Simulation summary

Compound & Symmetry & Functional & Remark & Result & observed \\
\hline
monoclinic Rb$_3$IrF$_6$ & C2/m & r²SCAN shifted to the HSE06 gap + SOC & - & RI (long-wavelength limit) 1.50; ε$_∞$ 2.26; index of refraction at 589 nm 1.51; long-wavelength birefringence 0.006; Δn(589 nm) 0.007; constringence 77 & - \\
orthorhombic Sr$_2$CoFeO$_6$ & Cmmm & r2SCAN & - & ⟨μ$_{spin}$(Co)⟩ including induced moments 3.12 μ_B; ⟨μ$_{spin}$(Fe)⟩ including induced moments 3.77 μ_B & - \\
Na3ScTi2Se6 & C2/m & r²SCAN shifted to the HSE06 gap & - & computed absorption onset energy minus bandgap 0.17 eV; direct absorption onset at α = 10 μm⁻¹ 2.05 eV; absorption coefficient at 589 nm from direct transitions 21 per μm; ideal solar cell efficiency for a 0.5 μm thick absorber with direct absorption only 23.3 % & - \\
orthorhombic WPt & Pmma & r2SCAN & metallic, and in good metals electrons carry most of the heat & electronic heat conductivity λ$_e$ at 300 K by the Wiedemann–Franz–Lorenz law 45 W/mK; B/G 2.02; longitudinal wave speed c$_L$ 5.09 km s⁻¹; transverse speed of sound 2.78 km s⁻¹; average sound velocity 3.10 km s⁻¹; Debye temperature 372 K; minimum lattice contribution to the thermal conductivity 0.96 W/mK & - \\
monoclinic Hf$_2$Cr$_3$Mn & C2/m & r2SCAN & - & plasma energy 2.84 eV; √⟨v_F²⟩ 2.68 ×10⁵ m/s; product of resistivity and mean free path 17.3 ×10⁻¹⁶ Ω m²; lowest plasma frequency ω$_p$ 2.36 eV; Drude plasma energy (maximum over directions) 3.21 eV; ρ$_{0λ}$ along the best axis 14.2 ×10⁻¹⁶ Ω m² & - \\
orthorhombic Rb$_3$Fe$_2$Se$_4$ & Pnma & r²SCAN+rVV10 & - & d$_{NN}$(Fe–Se) 2.41 angstrom; d$_{NN}$(Rb–Se) 3.33 angstrom & - \\
monoclinic KCu$_4$MgV$_3$O$_{13}$ & P2$_1$/m & r²SCAN+U & - & highest spin moment in any atom-centred sphere 0.71 μ_B; energy difference E$_{non}$-AM − E$_{AM}$ between the most stable non-altermagnetic and altermagnetic orders -3.2 meV per magnetic atom & - \\
monoclinic SrP$_2$ & P2$_1$/c & HSE06 & - & computed band gap E$_g$ 1.44 eV & band gap = 1.3 eV (UV-vis spectroscopy) \\
rhombohedral YPd$_4$In$_2$Al & R-3m & r2SCAN & - & V/N 17.8 Å³ per atom & - \\
orthorhombic Cs$_2$AgClF$_8$ & Immm & HSE06 & - & computed direct gap E$_g$^dir 3.40 eV; computed band gap with SOC 3.39 eV & - \\
monoclinic CaZnAs & C2/m & r²SCAN shifted to the HSE06 gap & - & index of refraction at 589 nm approximately perpendicular to the bc-plane 4.57; RI at 589 nm (7° from the c axis) 4.30; refractive index along the b axis at 589 nm 4.65 & - \\
tetragonal Ca$_2$Pt$_4$CuP$_3$ & P-4m2 & r2SCAN & - & average Bader volume of Ca 12.8 Å3; average Bader volume of Pt 21.2 Å3; average Bader volume of Cu 12.6 Å3; average Bader volume of P 16.0 Å3 & - \\
hexagonal Sc$_2$Co$_{12}$As$_7$ & P-6 & r2SCAN & - & elastic modulus c$_{11}$ 295 GPa; elastic modulus c$_{12}$ 138 GPa; elastic modulus c$_{13}$ 117 GPa; elastic modulus c$_{33}$ 247 GPa; elastic modulus c$_{44}$ 76.6 GPa & - \\
monoclinic Fe$_2$IrPd$_2$Pt$_2$ & C2/m & r2SCAN & - & Pt 5d electron count per atom (filled states) 9.0; barycentre of the filled part of the Pt 5d band referenced to the Fermi energy -3.50 eV & - \\
Mg2MoGa3 & Cmcm & r2SCAN & - & reflectance at 450 nm 47 %; reflectance at 550 nm 48 %; reflectance at 633 nm 46 %; reflectance at 650 nm 47 % & - \\
CsSn2VF8 & P-1 & HSE06 & - & largest sphere-integrated V moment magnitude 1.54 μ_B & - \\